Calculated properties

crystal; symmetry; system; functional; remark; result; experimental value
GeSiO4; P2/c; (001) surface plane, d_slab = 7.0 Å; GGA-PBEsol; -; E_vac − E_VBM 7.00 eV; -
Ba2SrCl6; P-62m; -; DFT-LDA; doubtful: it includes the strain energy of another functional's geometry; enthalpy of mixing ΔH_mix from the P-62m end members BaCl2 and SrCl2 -7.687 meV atom⁻¹; -
TaRuO4; Cmmm; (100) surface, 12.8 Å film; DFT-LDA; -; N(E) within ~0.2 eV of E_F 0.664 states/eV per atom; -
TaMo; Cmmm; (100) surface plane, d_slab = 9.7 Å; r2SCAN meta-GGA; -; surface energy γ 3.49 J m-2; -
CoCu3; Pm-3m; -; GGA-PBEsol; -; "ρ_calc 9.248 g/cc; mean nearest-neighbour (NN) spacing 2.512 Å; a-axis lattice constant 3.552 Å; Cu–neighbour distance averaged over the 12 closest atoms 2.512 Å; Co–neighbour distance averaged over the 12 closest atoms 2.512 Å"; -
Mg2SiO4; Fd-3m; Al substituting for Si, 1 in 8; DFT-LDA; -; "cell spin magnetic moment 1 μ_B; maximum local spin moment 0.084 μ_B"; -
CaF2-type NiSi2; -; As substitutional on Si (AsSi), sublattice concentration 1/16; GGA-PBE; -; substitution energy 0.77 eV; -
CsAlO2; Fd-3m; Sn substitutional on Al (SnAl), sublattice concentration 1/8; GGA-PBEsol; -; "computed maximum gap around the Fermi energy 2.774 eV; computed HOMO-LUMO gap 0.000 eV"; -
Al; -; -; r2SCAN meta-GGA; -; mean atomic volume 15.9 Å³/atom; volume = 16.41 Å³/atom (diffraction)
CdCl2-type CoCl2; -; ultrathin sheet, 1L; GGA-PBE; -; E_vac − E_VBM 6.15 eV; -
K5AuPAs; P63mc; neutral As vacancy, 32-atom cell; DFT-LDA; doubtful: the moment doesn't fit the electron count, so bands are partly filled on this k-mesh; "cell spin magnetic moment 0.599 μ_B; maximum local spin moment 0.028 μ_B"; -
HfMoFe2Sb2; R3m; -; GGA-PBEsol; -; "reciprocal of the direction-averaged inverse hole effective mass 1.648 mₑ; Voigt–Reuss–Hill shear modulus 83.74 GPa; Hill Young's modulus E_H 216.4 GPa; elastic modulus C11 282.8 GPa; elastic modulus C12 111.2 GPa"; -
TlTaS3; Pnma; (010) surface plane, d_slab = 3.5 Å; rev-vdW-DF2; doubtful: it includes the strain energy of another functional's geometry; surface energy γ 0.36 J m-2; -
CdZnSe2; R3m; (11-20) surface plane, d_slab = 8.4 Å; GGA-PBE; -; "mean nearest-neighbour (NN) spacing 2.489 Å; distance between the top and bottom atomic planes of the slab 7.009 Å; minimum distance between any two atoms 2.420 Å"; -
ZrTiO4; Pmc21; neutral Ti-site vacancy (VTi), 24-atom cell, μ_i = μ_i(pure element); GGA-PBEsol; -; formation energy 15.87 eV; -
RbLaAu4O8; I-4; neutral native Au interstitial (Au_i), 28-atom cell, μ_i = μ_i(pure element); MACE-MPA-0 (machine-learned potential); -; formation energy 2.95 eV; -